DFT results

When the (010) Ba4LaO10B3 surface [Cm, #8] is calculated with r2SCAN meta-GGA (remark: perhaps lowered by a distortion), the surface energy per unit area is 0.88 J/m2.
When Ga2GeSe [I-42d, #122] is calculated with Boltzmann equation in r2SCAN+rVV10, the lattice thermal conductivity anisotropy ratio κ_max/κ_min at room temperature (BTE, r2SCAN) is 1.06, the worst-direction phonon thermal conductivity kph at room temperature (Boltzmann transport, r2SCAN) is 10.25 W/m-K, the mean relative phonon linewidth at room temperature (dispersion-corrected r2SCAN) is 1.1 % and the Tr(κL)/3 at room temperature from DFT (r2SCAN) and the Boltzmann transport equation is 10.63 W/m-K.
We ran r2SCAN+U with independent particles and r2SCAN+U's gap, where absorption reaches 1 per μm on VHfO4 [P2/c, #13] (remark: by direct transitions alone, 1.02 eV above the indirect gap) and found that its absorption onset (α = 1 μm⁻¹) is 2.21 eV.
When MgP2 [I4122, #98] is calculated with AMSET without the carriers' screening of phonons (r2SCAN's bands fitted to HSE06's, with spin-orbit coupling), the Fröhlich scattering fraction for electrons in the impurity-free crystal at 600 K is 98 %, the ratio of the maximum n-type power factor along the best axis to the worst-axis power factor at the same carrier concentration (AMSET, 600 K) is 2.6, the (S²σ)_max along the best-performing axis (n-type, T = 600 K, AMSET) is 24.8 μW/(cm K²), the AMSET n-type conductivity at 600 K for n = 10¹⁹ cm⁻³ is 114 S/cm and the AMSET-calculated mobility at 600 K for an electron concentration of 10¹⁹ cm⁻³ is 71 cm²/Vs.
When Hf3Sc5N8 [R-3m, #166] is calculated with r2SCAN meta-GGA, the phonon-limited resistivity at room temperature along the most conductive direction (r2SCAN) is 10.10 μΩ-cm.
We ran r2SCAN meta-GGA on the (201) ZnNi3B2 surface [C2/m, #12] (non-spin-polarized) and found that its surface energy per unit area is 2.02 J/m2.
When Al2GeTe [I-42d] is calculated with Boltzmann equation in the hybrid HSE06, the coherence (tunnelling) conductivity normalised to total κL at room temperature (HSE06 + BTE) is 0.63 %, the κL,max/κL,min (HSE06, 300 K) is 1.08, the smallest principal value of the lattice thermal conductivity tensor at room temperature (HSE06) is 21.37 W/m-K, the HSE06 average phonon linewidth-to-frequency ratio at room temperature is 0.7 % and the average κL at room temperature (HSE06, BTE) is 22.47 W/m-K.
We ran r2SCAN meta-GGA on Ga5AgS8 [P-42m, #111] and found that its magnetic moment is 0.00 μ_B/atom.
We ran r2SCAN+rVV10 on λ-LaBO3 and found that its ΔHf is -3.39 eV atom⁻¹.
We ran r2SCAN meta-GGA on Al13Fe3 [R3c, #161] and found that its modulus of elasticity in shear is 73 GPa and its elastic modulus is 185 GPa.
We ran HSE06 hybrid DFT on La2Pb4O7 [P-1, #2] and found that its cell volume per atom is 21.1 Å^3/atom. Experimentally, it has a volume of 19.57 Å³/atom (293 K, diffraction).
When InSiTe3 [R-3] (temperature: 300) is calculated with Boltzmann equation in r2SCAN+rVV10, the Tr(κL)/3 at room temperature from DFT (r2SCAN) and the Boltzmann transport equation is 1.86 W/m-K, the worst-direction phonon thermal conductivity kph at room temperature (Boltzmann transport, r2SCAN) is 0.84 W/m-K, the lattice thermal conductivity anisotropy ratio κ_max/κ_min at room temperature (BTE, r2SCAN) is 2.82, the average relative linewidth ⟨Γ/ω⟩ at room temperature from the r2SCAN phonon Boltzmann equation is 2.21 % and the off-diagonal share of the lattice thermal conductivity at room temperature from r2SCAN Boltzmann transport is 5.65 %. Experiment gives InSiTe3 (P-3) a thermal conductivity of 0.75 W/(m K) (polycrystal, 95% dense, 295 K, laser flash).